Calculated properties

WPt₂Cd intermetallic [No. 123] | HISS | atomic volume: 15.9 Å³ per atom
SrMnSb₂ (strontium manganese antimonide) [No. 129], +0.75% equibiaxial strain in (001) | DFT (PBEsol) | maximum spin magnetic moment on a single atom: 3.558 μ_B | strain energy per atom: 0.847 meV/atom | mean in-plane normal stress in the tension-positive convention: 0.722 GPa; vs expt.: unstrained SrMnSb2 (orthorhombic Pnma): ordered moment = 3.8 μB (for Mn, neutron diffraction)